First-principles data

compound & symmetry & case & method & remark & result & lab value \\
\hline
Ti2C & Fd-3m & (001) surface, 8.6 Å film & DFT-PBE & doubtful: it includes the strain energy of another functional's geometry & surface energy γ 1.9 J/m2 & - \\
Hf4N3 & I4/mmm, No. 139 & (100)-oriented surface, slab thickness = 9.0 Å & DFT-PBEsol & - & WF 2.9 eV & - \\
B1 LaAs & - & tin atom occupying an arsenic lattice site, with 6.25% tin & DFT-PBEsol & - & lattice constant a 6.130 Å; mean dopant–neighbour distance over the 6 closest atoms 3.160 Å; change in average atomic volume 0.985 % & - \\
VCr3B3C & Amm2, No. 38 & (010)-oriented surface, slab thickness = 7.3 Å & DFT-PBEsol & doubtful & avg. NN distance rNN 1.899 Å; slab thickness between the outermost nuclei 5.963 Å; shortest interatomic distance 1.587 Å & - \\
LiInO2 & R-3m, No. 166 & (11-20)-oriented surface, slab thickness = 7.9 Å & PBE0@PBE & - & calculated direct band gap 3.777 eV & - \\
Al2SeS & P-6m2, No. 187 & lead atom occupying an aluminum lattice site (next to 1 Al and 3 S), 1 of 16 replaced & PBE+D3(BJ) & - & lattice constant a 3.664 Å; c lattice constant 15.72 Å; mean dopant–neighbour distance over the 4 closest atoms 2.924 Å; change in average atomic volume -0.276 % & - \\
Na2Mg2SbAs & Pmma, No. 51 & (110)-oriented surface, slab thickness = 9.0 Å & hybrid DFT (HSE06) & - & ionization potential 4.4 eV & - \\
WMo2S6 & Cm & - & MACE-MPA-0+D3(BJ) (machine-learned potential) & - & atomic volume 18 Å³ per atom & - \\
Cs2SnI6 & Fm-3m, No. 225 & tellurium atom occupying an iodine lattice site, 1 of 24 replaced & PBE+D3(BJ) & doubtful: the moment doesn't fit the electron count, so bands are partly filled on this k-mesh & cell spin magnetic moment 1.247 μB; largest atomic spin magnetic moment 0.482 μB & - \\
Mo4S4SeTe3 & P3m1 & neutral Li interstitial, 36-atom cell, from the pure elements & SevenNet-l3i5 (machine-learned potential) & doubtful: it includes the strain energy of another functional's geometry & formation energy -1.3 eV & - \\
MnPtFe6 & P4/mmm, No. 123 & - & DFT-PBEsol & doubtful & average DOS within approximately ±0.4 eV of the Fermi level 1.236 states/eV per atom; spin polarization around the Fermi energy -7.18 %; largest atomic spin magnetic moment 2.166 μB & - \\
chalcopyrite MgSiAs2 & - & (110)-oriented surface, slab thickness = 10.5 Å & PBEsol+D3(BJ) & doubtful: it includes the strain energy of another functional's geometry & surface energy γ 1.0 J/m2 & - \\
ilmenite-type NiTiO3 & - & - & hybrid DFT (HSE06) & not the ground state & calculated VBM–CBM gap 3.7 eV & - \\
HfZrSe3S3 & Pm & P substituting for S (site 3 of 3), 1 in 12 & PBE+D3(BJ) & - & lattice constant a 5.232 Å; b-axis length 3.627 Å; c lattice constant 9.118 Å; mean dopant–neighbour distance over the 4 closest atoms 2.740 Å; change in average atomic volume -0.398 % & - \\
NiRu3Si8 & Pm-3m, No. 221 & - & DFT-PBE & - & atomic volume 15 Å³ per atom & - \\
Sb2STe2 & C2/m, No. 12 & (010)-oriented surface, slab thickness = 6.2 Å & revPBE+D3(BJ) & doubtful: it includes the strain energy of another functional's geometry & surface energy γ 0.6 J/m2 & - \\
Mg2PtSi & P6_3/mmc, No. 194 & (10-10)-oriented surface, slab thickness = 3.7 Å & DFT-PBE & - & WF 3.0 eV & - \\
BeZnSe2 & R3m & neutral H interstitial, 28-atom cell & DFT (r2SCAN) & - & largest atomic shift in the host crystal 0.123 Å & - \\
GeSi4C5 & Imm2, No. 44 & boron atom occupying a silicon lattice site (site 1 of 2), with 25% boron & DFT (r2SCAN) & - & lattice constant a 3.041 Å; b-axis length 15.20 Å; c lattice constant 4.299 Å; mean dopant–neighbour distance over the 4 closest atoms 1.737 Å; change in average atomic volume -6.536 % & - \\
AlN & - & biaxially strained by -1.5% in the (0001) plane & DFT-PBE & - & lattice constant a 3.082 Å; c lattice constant 5.057 Å & unstrained AlN (wurtzite, P63mc): a = 3.111 Å \\
PdTa2S3Se3 & Cm, No. 8 & 2D sheet, number of layers: 1 & PBE+D3(BJ) & - & average DOS within approximately ±0.2 eV of the Fermi level 0.144 states/eV per atom & - \\
chloromagnesite (MgCl2) & - & 2D sheet, thickness of 4 layers & PBE+D3(BJ) & - & CBM depth below vacuum 2.4 eV & - \\
clinopyroxene MgGeO3 & C2/c & - & DFT-PBE & - & heat of formation -2.2 eV per atom & MgGeO3 (phase not stated): formation enthalpy -1208.3 kJ/mol (298 K) \\
In3Sb2P & I-4m2, No. 119 & - & PET-OMat-S (machine-learned potential) & - & Voigt–Reuss–Hill shear modulus 22.22 GPa; VRH-averaged elastic modulus E 56.78 GPa; single-crystal elastic constant C11 78.68 GPa; single-crystal elastic constant C12 17.75 GPa; single-crystal elastic constant C13 31.96 GPa; single-crystal elastic constant C33 61.86 GPa & - \\